Computed values

formula; symmetry; case; functional; remark; result; observed
trigonal Hf2NbMn8Al; P3m1; point defect Ti_Hf (next to 3 Al, 12 Mn and 1 Nb), 1 in 6; DFT-r2SCAN; doubtful: the cells may be in different spin or electronic states, so their differences needn't come from the stated change; "D(E) averaged from about 0.4 eV below to about 0.4 eV above E_F 0.788 states/eV per atom; spin polarization around the Fermi energy -23.10 %; net spin magnetization integrated over the cell 68.59 μB; highest spin magnetic moment among all atomic sites 3.577 μB"; -
(101) tetragonal vanadium dioxide surface; I4/m; 8.1 Å film; DFT (LDA); -; magnetization M 0.32 μ_B/atom; -
(001) orthorhombic thallium manganese chloride surface; Pnma; 21.7 Å film; EV93; -; magnetization M 1.00 μ_B/atom; -
Fr2AsCl5; I4mm; neutral Cl vacancy (site 1 of 2), 32-atom cell, from the pure elements; DFT-PBEsol; -; E_form 2.06 eV; -
Ti6RuFe; -; (100)-oriented film, about 11 Å thick ({110} on the underlying tetragonal axes); DFT-r2SCAN; -; D(E) averaged from about 0.2 eV below to about 0.2 eV above E_F 1.058 states/eV per atom; -
trigonal germanium monosulfide; P3m1; 2D sheet, 3 layers; r2SCAN+rVV10; doubtful; conduction band minimum below the vacuum level 5.27 eV; GeS (Pnma): electron affinity = 4.11 eV (photoemission ionisation energy minus band gap)
(100) tetragonal LuZnSn2 surface; P4/nmm; 4.3 Å film; vdW-DF2; doubtful; D(E) averaged from about 0.2 eV below to about 0.2 eV above E_F 0.577 states/eV per atom; -
(10-10) hexagonal Ca2RhAl3 surface; P63/mmc; 4.8 Å film; DFT-r2SCAN; -; WF 2.93 eV; -
monoclinic ordered PbSnMg0.5Cd0.5Se3; C2; -; vdW-DF-cx; -; calculated energy gap 0.31 eV; -
SrSc4Zn5; P4/mmm; -; DFT-PBEsol; -; bulk modulus B 68 GPa; -
orthorhombic ordered MgSc2Sn1.5Si0.5; Amm2; -; PET-OMat-S (machine-learned potential); -; "shear modulus (VRH average) 40.85 GPa; VRH Young's modulus 102.7 GPa; frequency of the highest optical mode at Γ in the computed cell 299.4 1/cm; energy of mixing ΔE_mix (reference states: MgSc2Sn2 and MgSc2Si2, both in space group P4/mbm) 20.73 meV/atom; Poisson's ratio from the Hill-averaged bulk and shear moduli 0.258; isotropic aggregate V_P 5.244 km/s"; -
CsAgCdTe2; I-4m2; -; DFT-r2SCAN; -; "calculated largest eigenvalue gap in the neighborhood of the Fermi level 1.408 eV; calculated electronic gap between occupied and empty levels 1.408 eV"; -
(10-10) hexagonal YIrBi surface; P-62m; 19.7 Å film; DFT-PBEsol; -; surface energy 1.12 J m-2; -
(100) orthorhombic ordered Cd0.2Zn0.8Se0.2Te0.8 surface; Imm2; 6.4 Å film; DFT-r2SCAN; -; surface energy 0.35 J m-2; -
tetragonal LaAg2Sn2; I4/mmm; -; DFT-PBEsol; -; ΔH_f -0.48 eV/atom; -
orthorhombic ordered Ba0.5Sr0.5PbO2; Cmmm; -; DFT-PBEsol; -; bulk modulus B 92 GPa; -